{"formula": "NaCrSe2", "sg": "R-3m", "case": "+3% biaxial strain in the (0001) plane", "xc": "r²SCAN", "net moment [μB per atom]": 0.75, "observed": "unstrained NaCrSe2 (R-3m): saturation moment per atom = 0.75 μB (single crystal, in a saturating field, 2 K, SQUID magnetometry)"}
{"formula": "triclinic In2SeS", "sg": "#2", "xc": "LDA", "remark": "doubtful: it includes the strain energy of another functional's geometry", "energy of formation [eV per atom]": -0.53}
{"formula": "trigonal InScBN3", "sg": "#164", "xc": "r²SCAN", "density [g/cm³]": 4.593, "lattice constant a [Å]": 3.713, "lattice constant c [Å]": 12.88, "mean distance from the In site to its 5 nearest neighbours [Å]": 2.366}
{"formula": "LiNbO3-type manganese metastannate", "xc": "rigid-ion Morse (force field)", "bulk modulus [GPa]": 166, "observed": "MnSnO3 (perovskite, Pnma): bulk modulus = 196 GPa (powder, isothermal, high-pressure phase, extrapolated to zero pressure, K' assumed 4, diamond anvil cell XRD)"}
{"formula": "CdZnTe2", "sg": "P3m1", "xc": "GW (G0W0 from PBE)", "computed smallest direct gap [eV]": 1.329}
{"formula": "rhombohedral Ga2InScO6", "sg": "#146", "case": "-1.5% biaxial strain in the (0001) plane", "xc": "LDA", "remark": "doubtful", "hole mass (harmonic mean over directions) [m_e]": 2.078, "energy relative to the unstrained cell [meV/atom]": 6.603}
{"formula": "monoclinic SnSrO2", "sg": "#11", "case": "+1.5% shear strain between [001] and [010]", "xc": "GGA-PBE", "computed band gap [eV]": 1.76}
{"formula": "trigonal Sn2Zr2S7Se", "sg": "#156", "case": "at 1 GPa", "xc": "GGA-PBE", "hole mass (harmonic mean over directions) [m_e]": 0.276}
{"formula": "orthorhombic FeCaOS", "sg": "#36", "xc": "CHGNet 0.3.0 (machine-learned potential)", "remark": "doubtful: it relaxed to a cell whose proportions differ from the given one's by over 8%", "bulk modulus [GPa]": 60}
{"formula": "Ca2InCrO5", "sg": "Ima2", "xc": "r²SCAN", "largest spin moment on one atom [μB]": 2.800}
{"formula": "orthorhombic Zn4Mg3S3Se4", "sg": "#44", "case": "-3% biaxial strain in the (001) plane", "xc": "vdW-DF-cx", "mean electron mass [electron masses]": 0.16}
{"formula": "10H-silicon carbide", "sg": "#156", "case": "-3.6% uniaxial strain along [0001], other dimensions held", "xc": "GGA-PBEsol", "computed smallest direct gap [eV]": 2.991, "observed": "unstrained SiC (3C, F-43m): smallest direct gap = 6.0 eV (298 K)"}